Simulation summary

Calculations on 4H-zinc sulfide (space group P63mc, No. 186) (biaxial ε∥ = -2.25%, (0001) plane) with rSCAN yield a strain-induced change in total energy of 10.84 meV/atom and a half-trace of the in-plane stress tensor (compression negative) of -4.007 GPa.
Calculations on PtNi2 (space group P-3m1, No. 164) with DFT (r2SCAN) yield a net magnetic moment μ of 0.60 μB per atom.
Calculations on LiCuBr2 (space group P-4m2, No. 115) with GW (G0W0@PBE) yield a calculated VBM–CBM gap of 3.12 eV.
When unstrained VO2 (P42/mnm) is measured, the volume is 9.77 Å³/atom (diffraction). With PET-OMat-S (machine-learned potential), we obtain for rutile VO2 (space group P42/mnm) (+3% uniaxial strain along [100]) a volume per atom of 10.4 Å³ per atom.
Calculations on ordered Sn0.5Ge0.25Si0.25 (space group R3m, No. 160) with GFN1-xTB (tight binding) yield a VRH shear modulus G of 25.16 GPa, a modulus of elasticity (Hill average) of 67.25 GPa, an elastic constant C11 of 105.3 GPa, an elastic constant C12 of 53.63 GPa, an elastic constant C13 of 46.32 GPa and an elastic constant C33 of 114.8 GPa.
With DFT (PBE), we obtain for FeZn2Al3 (space group R-3c, No. 167) a unit-cell parameter a of 4.902 Å and a lattice parameter c of 24.56 Å.
With DFT (PBE), we obtain for CaNi2B2 (space group Fddd) a net magnetic moment μ of 0.00 μB per atom.
With DFT (PBEsol), we obtain for Fe3Pd2 (space group I4/mmm, No. 139) a calculated density of 9.817 g/cm³, an average distance from each atom to its closest neighbor of 2.608 Å, a unit-cell parameter a of 2.634 Å, a lattice parameter c of 18.55 Å and an average Pd-site bond length (14 nearest neighbors) of 2.789 Å.
With hybrid DFT (HSE06), we obtain for orthorhombic SiS2 (space group Ibam) (-0.75% uniaxial strain along [010]) a calculated VBM–CBM gap of 3.72 eV.
With DFT (PBE), we obtain for FeNiB (space group Amm2, No. 38) a longest Fe–neighbour distance in the first coordination sphere of 2.708 Å.
Calculations on iron diarsenide (FeAs2) (space group Pnnm, No. 58) with DFT (PBEsol) yield a VRH shear modulus G of 123.1 GPa and a modulus of elasticity (Hill average) of 293.8 GPa.
With HSEsol, we obtain for Li2H6SeSO10 (space group P1, No. 1) a calculated lowest direct bandgap of 6.062 eV.